Co2TlS2 (I4/mmm): calculated and measured properties

Lattice constant c. Calculations give 12.64 Å with PBEsol. Experiment gives 12.956 Å (X-ray diffraction).